Calculated properties

- MnCd (Pm-3m, No. 221): DFT (r2SCAN) (remark: not the ground state) net magnetic moment μ 2.06 μB/atom
- Lu (P63/mmc), at 4 GPa: DFT (PBEsol) product of resistivity and electron mean free path along the c direction 5.545 10⁻¹⁶ Ω m²
- Hf3ZrO8 (P-4m2), +1.6% biaxial strain in the (100) plane: GW (G0W0 from PBE) calculated E_g (direct) 5.971 eV
- Zn₃InAlO₆ (R3m, No. 160): MACE-MPA-0+D3(BJ) (machine-learned potential) volume 12.1 A^3/atom
- γ-Zn₃P₂O₈, shear strain of +3% between the [001] and [010] directions: DFT (PBEsol) energy relative to the unstrained structure 1.053 meV per atom, σ_shear 0.967 GPa
- CoRuCuAl (I-4m2): SevenNet-l3i5 (machine-learned potential) (remark: doubtful: it relaxed to a cell whose proportions differ from the given one's by over 8%) elastic tensor component C44 51.80 GPa, Poisson's ratio (Voigt–Reuss–Hill average) 0.408
- silicon (Si) (Ia-3, No. 206): Tersoff (force field) incompressibility 96 GPa [expt.: bulk modulus = 117 GPa (Si-III (bc8), pressure derivative fixed at 5, compression)]
- Co₃Cu₃Sn₂ (Amm2, No. 38), (001) biaxial strain, ε = -1.5%: SevenNet-l3i5 (machine-learned potential) volume 13.4 A^3/atom
- ordered Sn₀.₅Ge₀.₅O (P4/nmm, No. 129), (001) biaxial strain, ε_∥ = +3%, ε_⊥ = 0: HSE06@PBE calculated E_g (direct) 2.551 eV
- Ti₃Nb₃C₂N₄ (P3m1, No. 156): MACE-MPA-0 (machine-learned potential) lowest optical phonon frequency at Γ (imaginary shown as negative) 84.82 cm^-1
- CrCdSTe (P3m1, No. 156), ε_[1-100] = +0.5%, uniaxial: DFT (PBE) net magnetic moment μ 0.91 μB/atom
- tantalum nitride (TaN) (P6₃/mmc, No. 194): r2SCAN+rVV10 (remark: doubtful: it includes the strain energy of another functional's geometry) formation energy per atom -1.15 eV/atom [expt.: TaN (phase not stated): formation enthalpy = -58.2 kcal/mol (298 K)]
- ScInO3 (R3c): CHGNet 0.3.0 (machine-learned potential) Hill shear modulus 54.33 GPa, Young's modulus E in the Hill approximation 144.3 GPa, elastic tensor component C11 229.1 GPa, elastic tensor component C12 119.1 GPa, elastic tensor component C13 100.3 GPa, elastic tensor component C33 177.1 GPa
- Hf₂ZrSnO₈ (Cmmm, No. 65), P = 6 GPa: PET-OMat-S (machine-learned potential) volume 12.4 A^3/atom
- Ge₂SnN₄ (P2₁/m, No. 11): DFT (PBE) average distance from the Sn site to its 4 nearest neighbors 2.031 Å
- CuAu-ordered GaAs₀.₅P₀.₅: HSE06+D3(BJ) calculated E_g (direct) 2.010 eV [expt.: GaAs0.5P0.5 (alloy, F-43m): smallest direct gap = 2.04 eV (polycrystal, 1e+17 carriers per cm³, 300 K, electroreflectance)]
- Ag₃Al₅ (Amm2, No. 38): DFT (PBEsol) a 2.899 Å, b-axis lattice constant 7.977 Å, c-axis lattice parameter 11.24 Å, volumetric mass density 5.858 g/cm3, nearest-neighbor distance averaged over all atoms 2.779 Å, shortest bond length from Al to its first coordination sphere 2.757 Å
- Zr₃Al₃C₅ (P6₃/mmc, No. 194), P = 3 GPa: DFT (r2SCAN) volume 12.0 A^3/atom
- HfTiN2 (P4/mmm): DFT (PBEsol) incompressibility 290 GPa
- Y₂OSe₂, ultrathin sheet, constrained to the Bi₂OSe₂ lattice: hybrid DFT (HSE06) conduction band minimum below the vacuum level 4.02 eV
- silver plumbite (Ag₂PbO₂) (C2/c, No. 15), ε_[100] = -1%, uniaxial: WC volume 17.2 A^3/atom [expt.: unstrained Ag2PbO2 (C2/c): volume = 17.30 Å³/atom (diffraction)]
- Ba₃Mo₂O₇ (I4/mmm, No. 139), (110) biaxial strain, ε = -1%: vdW-DF-cx electronic density of states near the Fermi level (within about 0.4 eV) 0.369 states/eV per atom, energy relative to the unstrained structure 2.542 meV per atom, average of the two in-plane principal stresses (tension taken as positive) -2.909 GPa
- t-selenium: optB88-vdW (remark: doubtful: it relaxed to a cell whose proportions differ from the given one's by over 8%) incompressibility 23 GPa [expt.: bulk modulus = 8.3 GPa (298 K)]
- K₂V₂Sb₂O₇ (P-3m1, No. 164): PBE+U largest single-site spin moment (m_max) 1.830 Bohr magnetons